DFT results

- clinopyroxene CaFeSi₂O₆: r2SCANh net magnetization 0.40 μ_B/atom
- Heusler Co2TiSn [Fm-3m]: r2SCAN formation energy -0.37 eV/atom [observed: formation enthalpy -154 kJ/mol (powder, 298 K, high-temperature direct synthesis calorimetry)]
- sulvanite Cu₃NbS₄: PBE0 formation energy -0.76 eV/atom
- calcite-type CoCO₃: HSE06 spin moment per Co atom 2.66 μ_B
- ScCo₂ [No. 227]: LDA spin moment per Sc atom 0.00 μ_B, spin moment per Co atom 0.00 μ_B
- α-Mn₃O₄: PBEsol (remark: the highest polar mode's) transverse optical phonon frequency at the Γ point 569 cm-1
- half-Heusler TiNiSn [No. 216]: r2SCAN+rVV10 a 5.887 angstrom [observed: a = 5.927 Å (MgAgAs type (half-Heusler))]
- A15 Ti₃Ir: PBE+D3 spin moment per Ti atom 0.00 μ_B
- filled skutterudite CaFe₄Sb₁₂: PBEsol spin moment per Fe atom 0.53 μ_B
- Pb₄V₂O₄(Se₂O₅)(SeO₃)₄ [No. 43]: revPBE+D3 (remark: D3 may have made this false) formation energy -1.21 eV/atom
- CoFe2O4 [Imma]: r2SCAN0 volume per atom 10.4 A^3/atom
- γ-CuBr [F-43m]: r2SCAN0 highest phonon frequency as q → 0 including the nonanalytic term 164 cm-1, LO phonon frequency at Γ 164 cm-1 [observed: zone-centre LO phonon 169 cm⁻¹ (from spacing of broad-band emission structure, low temperature, luminescence phonon structure)]
- orthorhombic MoO₃: HSEsol volume per atom 13.5 A^3/atom [observed: volume 12.69 Å³/atom (diffraction)]
- TbFeO3 [Pnma]: r2SCAN+rVV10 (remark: 4f moments left out) spin moment per Fe atom 3.79 μ_B [observed: ordered moment 4.8 μB (for Fe, 1.5 K, neutron diffraction)]
- rock salt LiCl [No. 225]: MS2 bulk modulus B 37 GPa [observed: bulk modulus 31.8 GPa (adiabatic)]
- Cu₂MnAl Heusler alloy [No. 225]: LAK net magnetization 0.97 μ_B/atom [observed: saturation moment per atom 0.95 μB (moment per Mn)]
- Ca₂Ta₂O₇ [No. 5]: HSE06, corrected for spin-orbit coupling calculated E_gap 4.81 eV
- IrGe [Pnma]: BEEF-vdW, with its ensemble's spread formation energy -0.27 eV/atom [observed: formation enthalpy -66.2 kJ/mol (by direct synthesis calorimetry)]
- LBO (LiB3O5) [Pna21]: PET-MAD (a learned potential that was trained on r2SCAN), at its own relaxed structure and not DFT's volume per atom 8.9 A^3/atom [observed: volume 9.09 Å³/atom (98 K, diffraction)]
- Li₂In₂GeSe₆ [No. 9]: RPBE formation energy -0.67 eV/atom
- Mo₂S₃ [No. 11]: revTPSS net magnetization 0.00 μ_B/atom
- karrooite (MgTi₂O₅): B3LYP aggregate shear modulus 79.4 GPa, Young's modulus (isotropic average) 207 GPa, effective isotropic Poisson ratio 0.301, single-crystal elastic constant C11 322 GPa, single-crystal elastic constant C12 152 GPa, single-crystal elastic constant C13 111 GPa [observed: Young's modulus 250 GPa (298 K)]
- hexagonal MnPtGa [P63/mmc]: HSE06 volume per atom 15.5 A^3/atom [observed: volume 15.08 Å³/atom (diffraction)]
- Ba₂ZnV₂O₈ [No. 14]: r2SCAN+rVV10 volume per atom 14.9 A^3/atom [observed: volume 15.12 Å³/atom (diffraction)]
- CsLu₇Se₁₁ [No. 64], structure from r2SCAN with the rVV10 vdW correction: G0W0@r2SCAN, plus r2SCAN's shift by spin-orbit coupling calculated E_g (direct) 2.82 eV
- rock salt YbSe [No. 225]: PBE volume per atom 25.0 A^3/atom [observed: volume 22.67 Å³/atom (diffraction)]
- chalcopyrite CuGaS₂: BLYP (remark: the highest of several in any direction) LO phonon frequency at Γ 340 cm-1
- B2 NiGa: MS2 a 2.870 angstrom [observed: a = 2.892 Å (diffraction)]
- La₃CuGeSe₇ [No. 173]: revTPSS a 10.731 angstrom, c-axis lattice parameter 6.142 angstrom [observed: a = 10.725, c = 6.133 Å (diffraction)]
- V₂AlC MAX phase [No. 194]: r2SCANh volume per atom 11.7 A^3/atom
- Pd₃P₂S₈ [No. 164], structure from r2SCAN with the rVV10 vdW correction: QSGW with the vertex calculated E_g (direct) 3.08 eV
- ZrSi₂ [No. 63]: PBE0 (remark: perhaps far from converged in the k-mesh) aggregate shear modulus 108 GPa, Young's modulus (isotropic average) 258 GPa, effective isotropic Poisson ratio 0.191, single-crystal elastic constant C11 256 GPa, single-crystal elastic constant C12 83.9 GPa, single-crystal elastic constant C13 97.7 GPa [observed: Young's modulus 234.8 GPa (ceramic, 293 K, hot pressed, grain size 20-30 um), Poisson's ratio 0.22]